First-principles data

Within r2SCAN meta-GGA, Ac1 S1 Sb1 [P4/nmm] is found to have a volume of 28.8 Å³/atom.

Al1 Au1 Hf1 [P4122] was studied in r2SCAN meta-GGA, where its net magnetic moment equals 0.26 μB/atom.

CaRu3Ge2 [P6/mmm] was studied in r2SCAN meta-GGA, where its largest atomic moment equals 0.63 μB, its magnetisation equals 0.00 T, its size of the spin polarisation at Fermi level equals 0.0 % and its lead of parallel spins over the best other order equals -3 meV per magnetic atom.

Within r2SCAN+rVV10, B1 H3 O4 Sr1 [Cc] is found to have a density of 3.51 g/cm³, an energy above competing phases of 44 meV/atom and a cohesive energy of 5.01 eV/atom.

Cl3 W1 [R-3c] was studied in r2SCAN+U, where its volume equals 22.9 Å³/atom.

Within r2SCAN+rVV10, KVMoCl6 [P3] is found to have a volume of 26.8 Å³/atom.

Within r2SCAN meta-GGA, As1 Cr2 O8 Ti1 [Imm2] is found to have a largest atomic moment of 2.13 μB, a magnetisation of 0.00 T and a lead of parallel spins over the best other order of -5 meV per magnetic atom.

SrMnO3 [Pm-3m] was studied in r2SCAN+U fit to orders, Monte Carlo, where its Néel temperature by the fit to orders equals 158 K. When SrMnO3 (Pm-3m) is measured, the Néel temperature is 233 K (cubic perovskite).

Within r2SCAN meta-GGA, Nb5 O10 Rb3 [Amm2] is found to have a formation energy of -2.54 eV/atom.

F7 K1 Rh1 [C2/m] was studied in r2SCAN meta-GGA, where its density equals 3.39 g/cm³, its energy above competing phases equals 61 meV/atom and its cohesive energy equals 3.16 eV/atom.

Mn2 O11 Pb7 [R3] was studied in r2SCAN+U, where its volume equals 21.5 Å³/atom.

Within r2SCAN+U+rVV10, Li1 Ni1 O2 [P-1] (remark: the magnetic order is undecided) is found to have a largest atomic moment of 1.18 μB, a magnetisation of 0.36 T and a lead of parallel spins over the best other order of 1 meV per magnetic atom.

Within r2SCAN meta-GGA, TlF [I41/amd] is found to have a volume of 28.4 Å³/atom. As measured, TlF (Pma2) has a volume of 20.52 Å³/atom (diffraction).

Within r2SCAN+rVV10, Ac1 P1 S4 Th2 [P212121] (remark: the crystal is unstable) is found to have an energy to give off solid S of 1.63 eV per S atom.

Within r2SCAN meta-GGA, Ge2SeS [P21/m] is found to have a density of 4.63 g/cm³, an energy above competing phases of 50 meV/atom and a cohesive energy of 3.53 eV/atom.

Within r2SCAN meta-GGA, C2 K1 N3 [Imm2] is found to have a calculated band gap of 4.63 eV.

β-Be(OH)2 was studied in r2SCAN+rVV10, where its volume equals 7.2 Å³/atom. When it is measured, the volume is 7.36 Å³/atom (50 K, diffraction).

Within r2SCAN meta-GGA, Gd3 Hg1 N1 [Pm-3m] is found to have a volume of 22.8 Å³/atom.

Ba1 H2 Si1 [Pnma] was studied in r2SCAN meta-GGA, where its volume equals 18.3 Å³/atom.

Within r2SCAN meta-GGA, Cu1 Li3 Mg1 Sn2 [R3m] is found to have a calculated band gap of 0.00 eV.

Within r2SCAN meta-GGA, Ag4 Si2 Y1 [Cmmm] is found to have a net magnetic moment of 0.00 μB/atom.

F6 Lu1 Tl1 [P21/m] was studied in r2SCAN meta-GGA, where its volume equals 12.1 Å³/atom.

Sr(HSO4)2·H2O [C2] was studied in r2SCAN+rVV10, where its net magnetic moment equals 0.00 μB/atom.

Within r2SCAN+rVV10, Cl6 Cu1 In1 Rb2 [Fm-3m] is found to have a formation energy of -1.67 eV/atom.